Crystal  Symmetry  Case  lab value  Functional  Remark  Result
BeHg2Zn2S5  C2221  -  -  GGA-PBEsol  -  volume 20.3 Å3/atom
tetragonal Co2NiGa  P4/mmm, #123  -  -  HSE  -  volume 12.1 Å3/atom
monoclinic NbNi3Si2  C2/m, #12  -  -  PET-OMat-S (machine-learned potential)  -  bulk elastic modulus 190 GPa
B20 RuGe  -  -  band gap 0.15 eV (B20 cubic, ceramic, electrical resistivity)  HSE  -  calculated minimum direct energy gap 0.729 eV
hexagonal NpN  P6_3mc, #186  -  -  LDA  -  ΔE relative to the B1 phase 456.3 meV per atom; VRH Poisson's ratio 0.443; polycrystalline longitudinal sound velocity 3.768 km s⁻¹; speed of sound (shear waves, polycrystal) 1.206 km s⁻¹; Debye temperature derived from elastic moduli 158.5 K
tetragonal FeCo5Li2  I4/mmm, #139  -2.4% uniaxial strain along [100]  -  LDA  -  magnetic moment 1.19 Bohr magnetons per atom
SnPb2Si13  P-42m  -  -  LDA  doubtful: it includes the strain energy of another functional's geometry  E_f 0.19 eV/atom
cubic Mo4RhPt  F-43m, #216  -  -  r²SCAN  -  nearest-neighbor distance averaged over all atoms 2.701 Å; lattice parameter a 7.230 Å; average distance from the Mo site to its 6 nearest neighbors 2.556 Å
hexagonal Mn6ZnGe  P-6m2, #187  -  -  HSE  -  DOS near EF (about ±0.2 eV) 0.409 states/eV per atom; spin polarization near the Fermi level -43.89 %; highest spin magnetic moment among all atomic sites 3.442 μ_B
tetragonal Ti2VPtN  P4/mmm, #123  -1.5% biaxial strain in the (110) plane, other dimensions held  -  r²SCAN  -  nearest-neighbor distance averaged over all atoms 2.134 Å; distance from nitrogen to the closest atom in its first coordination shell 1.893 Å; maximum first-shell bond length around nitrogen 2.048 Å
rhombohedral LaMgPO  R-3m, #166  -  -  r²SCAN  -  hole eff. mass (directional harmonic avg.) 0.718 m0
orthorhombic Sr2Pd2Ag  Immm, #71  -  -  GGA-PBEsol  -  volume 23.6 Å3/atom
tetragonal Cs2MgBr2Cl2  I4/mmm, #139  -  -  LDA  -  electron band mass 0.37 m0
trigonal CuNi2In2  P-3m1, #164  -  -  vdW-DF2  doubtful: it includes the strain energy of another functional's geometry  E_f 0.16 eV/atom
rhombohedral C12H12CrO6  R3, #146  -  volume 10.30 Å³/atom (293 K, diffraction)  PET-OMAD-S+D3(BJ) (machine-learned potential)  -  volume 9.8 Å3/atom
B20 MnGe  -  spins tetrahedral  MnGe (B20, P213): saturation moment per atom 0.95 μB (in a saturating field, 5 K, approximate; field-induced technical saturation above about 13 T, helimagnet, magnetization curves)  AM05  -  magnetic moment 0.00 Bohr magnetons per atom